tetragonal Mo2B (I4/mcm), +1% biaxial strain in the (001) plane | DFT-r2SCAN | density of states within about 0.2 eV of the Fermi level 0.678 states/eV per atom | energy relative to the unstrained cell 3.936 meV/atom | mean in-plane stress, positive in tension 4.963 GPa
CsTl2NbTe4 (I-42m) | PET-OMAD-S (machine-learned potential) | formation energy -0.41 eV per atom
hexagonal WC (P-6m2) | DFT (LDA) | volume 10.2 Å³ per atom; vs lab value: volume 10.32 Å³/atom (diffraction)
As4Te3S3 (Cm), (001)-plane biaxial strain: -1.2% | HSE06+D3 (remark: doubtful) | electron effective mass 0.27 electron masses